{"compound": "Be2Si2PBi3", "space_group": "C2, no. 5", "method": "r²SCAN", "ΔH_f [eV per atom]": 0.2}
{"compound": "Sr4GeS5", "space_group": "I4/mmm, no. 139", "method": "PBEsol", "C13 [GPa]": 18.59, "C33 [GPa]": 127.8, "C44 [GPa]": 23.18, "Hill-averaged Poisson ratio": 0.245, "polycrystalline P-wave velocity [km s⁻¹]": 5.140, "speed of sound (shear waves, polycrystal) [km s⁻¹]": 2.987}
{"compound": "Bi2H2ClI3", "space_group": "P3m1", "method": "rVV10", "ΔH_f [eV per atom]": -0.4}
{"compound": "BVO4", "space_group": "I41/amd", "system": "on the lattice of BTaO4", "method": "PBEsol", "calculated lowest direct band-gap energy E_dir [eV]": 0.842}
{"compound": "LaPtP", "space_group": "P63/mmc", "system": "on the lattice of LaPtAs", "method": "PBEsol", "calculated VBM–CBM gap [eV]": 0.0}
{"compound": "Nb3Ti3C4Si2", "space_group": "P3m1, no. 156", "method": "r²SCAN", "bulk resistivity at room temperature [μΩ·cm]": 26}
{"compound": "In2Sc2YN5", "space_group": "R-3m, no. 166", "system": "-0.75% biaxial strain in the (0001) plane", "method": "PBEsol", "E_strained − E_unstrained [meV/atom]": 1.967, "mean in-plane stress (negative in compression) [GPa]": -3.243}
{"compound": "AlNbZrC", "space_group": "P6_3mc, no. 186", "method": "LDA+SOC", "remark": "doubtful: it includes the strain energy of another functional's geometry", "ΔH_f [eV per atom]": -0.6}
{"compound": "rocksalt lead monoselenide", "measured": "zone-centre TO phonon = 5.4 meV (far-infrared reflection)", "method": "PBEsol", "remark": "without LO-TO splitting", "maximum zone-center phonon frequency (no LO-TO splitting) [cm-1]": 54}
{"compound": "Rh2O3(II)-type gallium sesquioxide", "measured": "Ga2O3 (C2/m): volume = 10.44 Å³/atom (273 K, diffraction)", "method": "r2SCAN-L", "cell volume per atom [Å^3/atom]": 10}
{"compound": "Ga2Al2P2AsSb", "space_group": "Pmm2, no. 25", "method": "PBEsol", "remark": "doubtful", "conduction-band effective mass [m_e]": 0.16}
{"compound": "AlNi2", "space_group": "Cmc2_1, no. 36", "system": "at 2.5 GPa", "method": "LDA", "calculated VBM–CBM gap [eV]": 0.0}